DFT results

compound, space group, case, theory, remark, result, experiment
NbBiScLiO6, "Pm, no. 6", -, CHGNet 0.3.0 (machine-learned potential), -, cell volume per atom 14 A^3/atom, -
Hf2PbBaO6, "P4/mmm, no. 123", -, LAK, doubtful, harmonic average of the effective mass of holes over crystal directions 1.677 mₑ, -
anatase-type ZrO2, -, using the SnO2 cell parameters, DFT-PBEsol, -, low-frequency dielectric constant 15, unstrained ZrO2 (phase not stated): static permittivity = 25 (approximate value)
magnetite (Fe3O4), Fd-3m, -2.4% uniaxial strain along [111], DFT-PBE, "not the ground state; doubtful: the cells may be in different spin or electronic states, so their differences needn't come from the stated change", cell volume per atom 11 A^3/atom, "unstrained Fe3O4 (Fd-3m): volume = 10.51 Å³/atom (14 K, diffraction)"